NaMnP (space group P4/nmm), (100) surface, 9.4 Å film by PBE -> γ_surf 0.94 J/m²
RuCuAl4 (space group R-3m), Si incorporated on the Al sublattice (next to 1 Cu and 3 Ru), on 1 of 16 sublattice sites by PBE (remark: doubtful: the average over energy may be far from the value at the Fermi level itself, and can even change the other way) -> electronic density of states near the Fermi level (within about 0.4 eV) 0.374 states/eV per atom
ZnN2O6 (space group Pa-3), In incorporated on the Zn sublattice, on 1 of 4 sublattice sites by PBEsol -> unit cell dimension a 7.526 Å, ⟨d⟩ from the doped site to its 6 NNs 2.191 Å, volumetric strain based on volume per atom 1.251 %
Fe4PtNi3 (space group Cmmm) by PBE -> electronic density of states near the Fermi level (within about 0.4 eV) 0.757 states/eV per atom, degree of spin polarisation around E_F -43.97 %, largest on-site spin moment 2.733 μ_B
Sc9Al2InN12 (space group C2/m) by PET-OMat-S+D3(BJ) (machine-learned potential) -> B_0 206 GPa
Mg2CdZnS2O2 (space group Pm) by PBEsol -> atomic volume 16.9 Å3/atom
(11-20)-oriented TiSi3C4 surface (space group P3m1), 7.8 Å thin film by TPSS (remark: doubtful: it includes the strain energy of another functional's geometry) -> γ_surf 2.20 J/m²
(1 1 0)-oriented ordered Sc0.8Al0.2N surface (space group I4/mmm), 8.8 Å thin film by PBE (remark: doubtful: it includes the strain energy of another functional's geometry) -> γ_surf 1.10 J/m²
Si (space group Ia-3) by GFN1-xTB (tight binding) -> atomic volume 20.2 Å3/atom; vs expt.: volume = 18.26 Å³/atom (diffraction)
hawleyite (CdS) by PBEsol -> arithmetic mean of the Voigt and Reuss shear moduli 17.39 GPa, aggregate Young's modulus Y (VRH) 47.71 GPa, C11 74.45 GPa, C12 55.64 GPa, C44 26.23 GPa, ν (Hill average) 0.372; vs expt.: CdS (P63mc): Poisson's ratio = 0.364 (isotropic average of measured elastic constants); CdS (hexagonal, P63mc): shear modulus = 15 GPa (293 K, polycrystal average from single-crystal data), Young's modulus = 42 GPa (293 K, polycrystal average from single-crystal data)
WC-type TaC (space group P-6m2) by PET-OMAD-S (machine-learned potential) -> arithmetic mean of the Voigt and Reuss shear moduli 128.9 GPa, aggregate Young's modulus Y (VRH) 333.8 GPa, C11 433.0 GPa, C12 150.0 GPa, C13 171.9 GPa, C33 617.9 GPa; vs expt.: TaC (Fm-3m): shear modulus = 216 GPa (room-temperature experiment of Brown et al. 1966), Young's modulus = 550 GPa
In2GaPAs2 (space group P3m1), Pb incorporated on the In sublattice (next to 3 As and 1 P), on 1 of 8 sublattice sites by r2SCAN (remark: doubtful: it includes the strain energy of another functional's geometry) -> energy of substitution 1.49 eV
Sr2PH (space group P3m1) by HSE06@PBE -> calculated maximum bandgap in the neighbourhood of the Fermi energy 2.353 eV, calculated energy of the lowest unoccupied state relative to the highest occupied state 2.353 eV
Ba2CaMoO6 (space group Fm-3m), (110) surface, 6.0 Å film by r2SCAN -> VBM depth below vacuum 4.93 eV
FeB-type TiSi (space group Pnma) by PBEsol (remark: doubtful: it includes the strain energy of another functional's geometry) -> E_form -0.85 eV per atom; vs expt.: formation enthalpy = -39.2 kcal/mol (orthorhombic)
In2MnFeO6 (space group P-6m2) by r2SCAN (remark: not the ground state) -> electronic density of states near the Fermi level (within about 0.4 eV) 0.079 states/eV per atom, degree of spin polarisation around E_F -31.59 %, largest on-site spin moment 3.818 μ_B
CaCuO2 (space group P4/mmm), neutral Ca-on-Cu antisite defect, calculated in a cell of 32 atoms by PBEsol -> electronic density of states near the Fermi level (within about 0.4 eV) 0.156 states/eV per atom
BiSbSTe2 (space group Cm), (010) surface, 4.2 Å film by PBEsol -> mean nearest-neighbor separation 2.645 Å, slab thickness d between the centres of the outermost atoms 4.329 Å, shortest nearest-neighbor distance 2.403 Å
NiO (space group Fm-3m) by PBEsol (remark: doubtful) -> E_form -0.49 eV per atom; vs expt.: formation enthalpy = -240.6 kJ/mol (298 K, composition NiO1.005)
NbWSi4 (space group C2/m) by PBE -> unit cell dimension a 8.677 Å, unit-cell parameter b 3.256 Å, unit-cell parameter c 6.521 Å, crystallographic density D_x 7.563 g/cc, mean nearest-neighbor separation 2.653 Å, angle between the a and c axes of the conventional cell 112.0 degrees
B3P2Sb (space group P3m1), neutral P vacancy (site 1 of 2), calculated in a cell of 24 atoms by rSCAN -> calculated maximum bandgap in the neighbourhood of the Fermi energy 0.504 eV, calculated energy of the lowest unoccupied state relative to the highest occupied state 0.504 eV
InN (space group F-43m) by GFN1-xTB (tight binding) -> B_0 78 GPa; vs expt.: InN (wurtzite, P63mc): bulk modulus = 144 GPa (X-ray diffraction)
Al3InAsSb3 (space group R3m) by PBE (remark: doubtful: it includes the strain energy of another functional's geometry) -> ΔH_mix relative to Al4AsSb3 (P-43m) and In4AsSb3 (P-43m) 9.439 meV atom⁻¹
(11-20)-oriented In2AlSbAs2 surface (space group P3m1), 4.4 Å thin film by PBE+D3(BJ) -> VBM depth below vacuum 5.17 eV